GaAl2P2Sb in I-4m2; PET-OMat-S+D3(BJ) (machine-learned potential); B0 71 GPa
SnSi7 in R3m; PET-OMAD-S (machine-learned potential); B0 78 GPa
half-Heusler ZrCoAs; PBEsol; B0 168 GPa
Sc2GaN3 in I4/mmm; PET-OMAD-S (machine-learned potential); B0 204 GPa
zircon-type YAsO4 in I4_1/amd; PET-OMAD-S (machine-learned potential); B0 133 GPa [experimental value: bulk modulus = 142 GPa (zircon, powder, 300 K, high-pressure XRD)]
CuAu-I Ga0.5Al0.5As; PBEsol; B0 71 GPa
MoVC2 in R-3m; PET-MAD-S 1.6 (machine-learned potential); B0 264 GPa
KF in Fm-3m, at 5 GPa; PBE; B0 52 GPa [experimental value: KF (NaCl structure, Fm-3m) at ambient pressure: bulk modulus = 30.2 GPa]
chalcopyrite CuInTe2, pressurized to 6 GPa; PBEsol; B0 79 GPa [experimental value: CuInTe2 (I-42d) at ambient pressure: bulk modulus = 45.4 GPa]
ordered Ge0.5Si0.5O2 in I-4; PBEsol; B0 26 GPa
TiNbMoAl in F-43m; PBEsol; B0 176 GPa
fcc Ca; LDA; B0 19 GPa [experimental value: bulk modulus = 17.4 GPa (isothermal, piston-cylinder compression)]
ZnO in Cmc21; PET-OMAD-S (machine-learned potential); B0 143 GPa [experimental value: ZnO (P63mc): bulk modulus = 143 GPa]
zinc-blende CdTe; PET-OMAD-S (machine-learned potential); B0 41 GPa [experimental value: bulk modulus = 42.4 GPa (cubic, 298 K)]
lime (CaO); PBEsol; B0 116 GPa [experimental value: bulk modulus = 105.9 GPa (lime, adiabatic, ultrasonic)]
AlB2-type ZrB2 in P6/mmm, pressurized to 5 GPa; PET-OMAD-S (machine-learned potential); B0 234 GPa [experimental value: ZrB2 (P6/mmm) at ambient pressure: bulk modulus = 218 GPa]
gray tin (Sn), pressurized to 4 GPa; PBEsol; B0 61 GPa [experimental value: Sn (Fd-3m) at ambient pressure: bulk modulus = 42.5 GPa (semiconducting form)]
InAl2P2As in P3m1; GFN1-xTB (tight binding); B0 68 GPa
BaS3 in P-42_1m; PBEsol; B0 41 GPa
stishovite (SiO2) in P4_2/mnm; LDA; B0 314 GPa [experimental value: bulk modulus = 313 GPa (stishovite)]
fluorite CdF2; PBEsol; B0 108 GPa [experimental value: bulk modulus = 105.4 GPa (fluorite, 295 K, adiabatic, ultrasonic pulse)]
zinc-blende InP, biaxially strained by -0.75% in the (111) plane; PBEsol; B0 70 GPa [experimental value: unstrained InP (F-43m): bulk modulus = 73 GPa]
zinc-blende CdS; PBE; B0 54 GPa [experimental value: CdS (greenockite, P63mc): bulk modulus = 62.7 GPa (single crystal, 298 K, adiabatic)]
rock-salt TiC in Fm-3m; GFN1-xTB (tight binding); B0 273 GPa [experimental value: bulk modulus = 242 GPa (NaCl structure, from elastic constants)]